Computed values

At the GGA-PBE level, KYS2 (space group No. 166) (uniaxial strain ε = +1.5% along [1-100]) shows a mean atomic volume of 26 Å³ per atom. Experimentally, unstrained KYS2 (R-3m) has a volume of 25.54 Å³/atom (293 K, diffraction).